Computed values

crystal & symmetry & system & functional & remark & result & observed \\
\hline
CaIn$_2$Ga$_2$ & I4/mmm, No. 139 & (100) surface plane, 6.8-Å-thick slab & HSE06 & - & electronic DOS in a window of about ±0.2 eV centered on the Fermi energy 0.448 states/eV per atom & - \\
IrSb$_2$ & P2$_1$/c, No. 14 & (010) surface plane, 6.6-Å-thick slab & LDA & doubtful: it includes the strain energy of another functional's geometry & surface energy γ 1.36 J/m² & - \\
In$_7$AsSb$_6$ & I$\bar{4}$m2, No. 119 & neutral vacant In site (site 2 of 4), 28-atom supercell, referenced to the pure elements & r²SCAN+SOC & doubtful: it includes the strain energy of another functional's geometry & formation energy E$_f$ 2.88 eV & - \\
La$_4$InGa$_2$ & R$\bar{3}$m, No. 166 & (10$\bar{1}$1) surface plane, 8.9-Å-thick slab & r²SCAN+SOC & - & electronic DOS in a window of about ±0.2 eV centered on the Fermi energy 0.728 states/eV per atom & - \\
Ti$_4$AgZn & P4/mmm, No. 123 & (110) surface plane, 6.2-Å-thick slab & PBEsol & - & work function Φ 4.22 eV & - \\
LaZnSi & P6$_3$/mmc, No. 194 & neutral vacant La site, 24-atom supercell, referenced to the pure elements & PET-MAD-S 1.6 (machine-learned potential) & - & formation energy E$_f$ 3.34 eV & - \\
Sr$_2$Pd$_2$Ga & Immm, No. 71 & - & r2SCAN & - & theoretical band gap E$_g$ 0.00 eV & - \\
Ta$_4$NbW & P4/mmm, No. 123 & (110) surface plane, 6.9-Å-thick slab & HSE06 & - & theoretical band gap E$_g$ 0.00 eV & - \\
La$_2$RhAs$_2$ & P6$_3$/mmc, No. 194 & (11$\bar{2}$0) surface plane, 6.4-Å-thick slab & r²SCAN+rVV10 & - & theoretical band gap E$_g$ 0.00 eV & - \\
TiV$_3$O$_6$ & R3m, No. 160 & - & PBEsol+DMFT & - & largest persistent d-electron local moment in the paramagnet 0.538 μ_B; max. instantaneous d moment 1.672 μ_B & - \\
Ni$_6$ZnAl$_8$ & R$\bar{3}$, No. 148 & - & rMS-RPBEl & - & electronic DOS in a window of about ±0.4 eV centered on the Fermi energy 0.319 states/eV per atom & - \\
Pb$_2$SnSe$_2$Te & P$\bar{3}$m1, No. 164 & Cl atom occupying a Te lattice site, sublattice concentration 1/4 & HSE06 & - & substitutional energy -0.31 eV & - \\
Cs3PS3 & R3m & neutral Cs interstitial, 56-atom cell, from the pure elements & PBEsol & - & formation energy E$_f$ 1.98 eV & - \\
MoGaO4 & I41md & (110) surface, 4.6 Å film & r2SCAN & - & ionization energy 5.05 eV & - \\
CuInS2 & R3m & - & PBEsol+D3(BJ) & - & theoretical energy separation between the highest filled and lowest empty states 0.000 eV & - \\
Rb$_2$LiCrBr$_6$ & P$\bar{3}$m1, No. 164 & (10$\bar{1}$0) surface plane, 6.3-Å-thick slab & r2SCAN & - & max. atomic spin moment m$_s$ 2.962 μ_B & - \\
Zr3Cr2N5 & C2/m & - & PBEsol+DMFT & - & largest persistent d-electron local moment in the paramagnet 1.948 μ_B; max. instantaneous d moment 2.477 μ_B & - \\
SrThBr$_6$ & - & S atom occupying a Br lattice site (next to 2 Th) in a sheet, sublattice concentration 1/24 & HISS & - & theoretical energy separation between the highest filled and lowest empty states 2.406 eV; M$_{tot}$ per cell 1 μ_B; max. atomic spin moment m$_s$ 0.759 μ_B & - \\
Sc$_4$ZrCu & P4/mmm, No. 123 & - & HSE06 & - & electronic DOS in a window of about ±0.4 eV centered on the Fermi energy 0.842 states/eV per atom & - \\
ordered W$_5$Ge$_{0.5}$Si$_{2.5}$ & C2, No. 5 & Cu atom occupying a Si lattice site (next to 2 Ge and 8 W), sublattice concentration 1/10 & PET-OMAD-S (machine-learned potential) & - & substitutional energy 0.45 eV & - \\
Ca3Mg4Ge4 & C2/m & Al substituting for Ge (6-fold site), 1 in 12 & PBEsol & - & electronic DOS in a window of about ±0.4 eV centered on the Fermi energy 0.225 states/eV per atom & - \\
ordered Mg$_{0.75}$Zn$_{0.25}$Se & I$\bar{4}$2m, No. 121 & - & PBEsol & - & directional harmonic mean hole mass ⟨1/m$_h$*⟩⁻¹ 0.419 m_0 & - \\
Cd$_6$MgZnS$_8$ & Pm, No. 6 & - & HSE06 & - & theoretical band gap E$_g$ 2.44 eV & - \\
BaAgSbSe$_3$ & P2$_1$/m, No. 11 & (010) surface plane, 12.7-Å-thick slab & PBEsol & - & average distance from each atom to its closest neighbor 2.736 Å; distance between the top and bottom atomic planes of the slab 11.81 Å; closest atom–atom distance 2.553 Å & - \\
HfGaAl & P4/nmm, No. 129 & - & BEEF-vdW & - & electronic DOS in a window of about ±0.4 eV centered on the Fermi energy 0.411 states/eV per atom & - \\
BiSeBr & P63mc & - & PBEsol+D3(BJ) & - & theoretical min. direct gap 1.368 eV & BiSeBr (Pnma): smallest direct gap = 1.54 eV (film, room-temperature photoluminescence peak) \\
Ba$_2$Zn$_4$InGe$_3$ & P$\bar{4}$m2, No. 115 & neutral N at an interstitial site, 30-atom supercell, referenced to the pure elements & r2SCAN & - & formation energy E$_f$ 0.76 eV & - \\
BaCuMnSe$_3$ & Cmcm, No. 63 & (110) surface plane, 11.4-Å-thick slab & HSE06 & - & work function Φ 4.48 eV & - \\
CaIn2As2O7 & R32 & Bi substituting for As, 1 in 6 & r2SCAN & - & substitutional energy 0.18 eV & - \\
Be$_2$HgZn$_3$S$_6$ & C2, No. 5 & (100) surface plane, 16.7-Å-thick slab & HSE06 & - & average distance from each atom to its closest neighbor 2.185 Å; distance between the top and bottom atomic planes of the slab 15.66 Å; closest atom–atom distance 2.033 Å & - \\
Pt2B & Fddd & (010) surface, 4.3 Å film & HSE06 & doubtful & electronic DOS in a window of about ±0.2 eV centered on the Fermi energy 0.458 states/eV per atom & - \\
ZnSnAsSb & Cc, No. 9 & Pb atom occupying a Sn lattice site, sublattice concentration 1/8 & PET-OMAD-S+D3(BJ) (machine-learned potential) & - & substitutional energy 0.73 eV & - \\